First-principles data

- Pb3ZnS2Se2 in P3m1: RPBE (remark: doubtful: it includes the strain energy of another functional's geometry) enthalpy of formation -0.42 eV atom⁻¹
- CdCuO2 in P3m1, uniaxially strained by +1.6% along [0001]: DFT-PBEsol V/N 13.5 Å³ per atom
- Rb2GeSe3 in C2/m, uniaxially strained by -1.6% along [001]: DFT-PBEsol hole effective mass (harmonic mean over directions) 1.413 m0, energy relative to the unstrained structure 0.792 meV per atom, uniaxial stress σ (positive in tension) -0.349 GPa
- MnPt2Al in Fm-3m: DFT-PBE net magnetic moment μ 1.05 μB per atom
- rhombohedral BaTiO3, +3% equibiaxial strain in (0001), other strain components zero: GLLB-SC (remark: doubtful: the result may have an error that comes from the set-up or the analysis) hole effective mass (harmonic mean over directions) 1.905 m0
- LaScO3 in Pnma, in the unit cell of LaLuO3: DFT-PBEsol average electron effective mass 1.41 m0
- ilmenite-type MnNiO3 in R-3, uniaxially strained by +1.5% along [1-100]: DFT-PBE (remark: not the ground state; doubtful: the gap is so narrow that the bands may be inverted) hole effective mass (harmonic mean over directions) 1.650 m0
- Ba3SrNb2O9 in P63/mmc, -2.25% biaxial strain in the (0001) plane, other dimensions held: DFT-r2SCAN energy relative to the unstrained structure 13.62 meV per atom, mean in-plane stress σ_∥ (positive = tensile) -5.702 GPa
- ordered Sc0.5In0.5N in Pna2_1: DFT-HSE06 calculated energy gap 3.01 eV
- Ga3PAs2 in Imm2: DFT-PBE calculated minimum direct band gap 0.583 eV
- Ga2PAs in P3m1: PET-OMAD-S (machine-learned potential) incompressibility 70 GPa
- BaPbCu4O4 in I-4m2: DFT-PBEsol density 7.084 g/cm3, mean NN distance 1.966 Å, a-axis length 5.598 Å, c 9.913 Å, avg. NN distance at the Pb site (2 neighbors) 2.499 Å
- ordered Sn0.75Si0.25O2 in R-3, in the unit cell of Sn3GeO8: DFT-PBE (remark: without LO-TO splitting) highest phonon wavenumber at q = 0 (without LO–TO splitting) 648 cm^-1
- cubic V3Si, +2% (001) biaxial strain: DFT-PBEsol density of states N(E) averaged over approximately E_F ± 0.2 eV 1.326 states/eV per atom, energy relative to the unstrained structure 6.687 meV per atom, mean in-plane stress σ_∥ (positive = tensile) 5.701 GPa
- BaSrTi2O6 in Fm-3m, -4.5% uniaxial deformation along [111], cell otherwise fixed: BLYP calculated energy gap 1.73 eV [experimental value: BaSrTi2O6 (alloy, Pm-3m): band gap = 3.46 eV (film, optical absorption edge)]
- NiCoB2 in P2_1/m: SevenNet-l3i5 (machine-learned potential) (remark: without LO-TO splitting) highest phonon wavenumber at q = 0 (without LO–TO splitting) 687 cm^-1